Simulation summary

Q: What does DFT (PBEsol) give for Mn2Pt10AsP (I4/mmm)?
A: The energy of formation is -0.34 eV/atom.

Task: estimate the r2SCAN+rVV10 result for NiPtSe4 (P1).
Answer: density of states within about 0.4 eV of the Fermi level 0.372 states/eV per atom

Task: estimate the DFT (PBEsol) result for BaTl2W2O8 (R-3m).
Answer: computed band gap 3.90 eV

Task: estimate the DFT (LDA) result for Ge replacing Al (GeAl) in MgInAlSe4 (I-4) (1 out of 8) (remark: doubtful: the moment doesn't fit the electron count, so bands are partly filled on this k-mesh).
Answer: net spin moment of the cell 0.674 μB and largest spin moment on one atom 0.112 μB

Q: What does hybrid DFT (HSE06) give for La3NOS2 (C2/m)?
A: The energy of formation is -2.54 eV/atom.

Task: estimate the hybrid DFT (HSE06) result for the (001) surface of Mo4AlS8 (I-4m2) (9.7 Å film).
Answer: ionization energy 5.65 eV

Q: What does DFT (r2SCAN) give for Ag substituting for Zn (next to 4 Ca and 4 La) in CaLa2Zn3 (P4/mmm) (1 in 12)?
A: The lattice constant a is 3.739 Å, the lattice constant c is 11.17 Å, the mean distance from the doped site to its 8 nearest neighbours is 3.251 Å and the change in volume per atom is 0.260 %.

Q: What does hybrid DFT (HSE06) give for a (010) slab of Y2FeNiGe4 (Amm2) (4.1 Å thick)?
A: The density of states within about 0.2 eV of the Fermi level is 0.363 states/eV per atom.

Task: estimate the rev-vdW-DF2 result for a (100) slab of Ag2In (Pnma) (11.9 Å thick) (remark: doubtful: it includes the strain energy of another functional's geometry).
Answer: surface energy 0.89 J/m2

Task: estimate the DFT (PBEsol) result for ordered Ta2Ge0.5Si0.5 (P4/mcc).
Answer: bulk modulus 221 GPa

Q: What does TM give for the (0001) surface of Ba3AlN3 (P63/m) (11.1 Å film)?
A: The ionization energy is 2.80 eV.

Q: What does DFT (r2SCAN) give for a (100) slab of Fe5O8 (C2/m) (4.8 Å thick) (remark: doubtful)?
A: The density of states within about 0.2 eV of the Fermi level is 0.165 states/eV per atom.

Q: What does DFT (PBEsol) give for Mn2CoSn (F-43m) (remark: doubtful: a reported test of magnetic order or of stability may not show what is said of it)?
A: The net moment is 0.75 μB/atom.
As measured, it has a saturation moment per atom of 0.745 μB (polycrystal, 5 K, SQUID).

Task: estimate the r2SCAN+D3(BJ) result for Sn replacing Ga (SnGa) (site 1 of 4) in In4Ga4SSe7 (Cm) (1 out of 8) (remark: doubtful).
Answer: net spin moment of the cell 0.222 μB and largest spin moment on one atom 0.031 μB

Task: estimate the hybrid DFT (HSE06) result for Ti2CoNiPt4Al4 (Cm) (remark: doubtful: it includes the strain energy of another functional's geometry).
Answer: energy of formation -0.80 eV/atom

Q: What does hybrid DFT (HSE06) give for K2CuNbSe4 (Fddd)?
A: The computed band gap is 2.58 eV.

Task: estimate the MACE-MPA-0 (machine-learned potential) result for a (110) slab of Y2CoAg (P4/mmm) (9.5 Å thick).
Answer: surface energy 0.94 J/m2

Q: What does MACE-MPA-0 (machine-learned potential) give for Ta replacing Ti (TaTi) in antiperovskite Ti3AlC (1 out of 24)?
A: The substitution energy is 0.37 eV.

Task: estimate the AM05 result for LiNi2Si (Fm-3m).
Answer: density of states within about 0.4 eV of the Fermi level 0.544 states/eV per atom

Q: What does DFT (r2SCAN) give for As replacing Ge (AsGe) (9-fold site) in Ca5Ge3 (I4/mcm) (1 out of 12)?
A: The density of states within about 0.4 eV of the Fermi level is 0.267 states/eV per atom.

Task: estimate the DFT (r2SCAN) result for a (10-10) slab of TaCrN (P31m) (13.1 Å thick) (remark: doubtful).
Answer: density of states within about 0.2 eV of the Fermi level 0.479 states/eV per atom, spin polarisation near the Fermi level 16.05 % and largest spin moment on one atom 2.361 μB

Task: estimate the DFT (PBEsol) result for the (100) surface of Cd3Zn2S3Te2 (I-4m2) (6.3 Å film).
Answer: computed band gap 1.03 eV

Q: What does PET-OMat-S (machine-learned potential) give for Cu replacing Ni (CuNi) in calcium nickel nitride (CaNiN) (P4_2/mmc) (1 out of 8)?
A: The substitution energy is 0.61 eV.

Q: What does SOGGA give for famatinite Cu3SbS4 (I-42m)?
A: The density of states within about 0.4 eV of the Fermi level is 0.284 states/eV per atom.

Task: estimate the DFT (PBEsol) result for Be6NiZn (R-3m).
Answer: lowest optical phonon at the zone centre (negative if imaginary) 115.5 cm⁻¹

Q: What does optPBE-vdW give for a neutral vacancy on the Ni sublattice (VNi) (site 1 of 2) in PtNi6Ge (P-6m2) (24-atom cell, chemical potentials of the pure elements) (remark: doubtful: it includes the strain energy of another functional's geometry)?
A: The defect formation energy is 0.81 eV.

Task: estimate the vdW-DF2 result for a neutral N antisite on the C site (NC) (site 1 of 2) in K3ReC4N4O2 (P-1) (28-atom cell, chemical potentials of the pure elements).
Answer: defect formation energy 1.01 eV

Q: What does DFT (PBEsol) give for Ru2Co4PtGeSi4 (I4mm)?
A: The net moment is 0.14 μB/atom.

Q: What does evGW0@r2SCAN give for ordered Ga0.5Al0.5As (Pm)?
A: The computed widest gap near the Fermi level is 1.823 eV and the computed gap between filled and empty levels is 1.823 eV.

Task: estimate the hybrid DFT (HSE06) result for a (0001) slab of Ca2RuZn6 (P-3m1) (17.4 Å thick).
Answer: density of states within about 0.2 eV of the Fermi level 0.386 states/eV per atom

Q: What does DFT (r2SCAN) give for a (11-20) slab of PtAu3 (P-6m2) (8.4 Å thick)?
A: The computed band gap is 0.00 eV.

Task: estimate the M08-SO result for Mo replacing Si (MoSi) in magnesium orthosilicate (Mg2SiO4) (P-3m1) (1 out of 6).
Answer: computed gap between filled and empty levels 6.210 eV, net spin moment of the cell 2 μB and largest spin moment on one atom 1.700 μB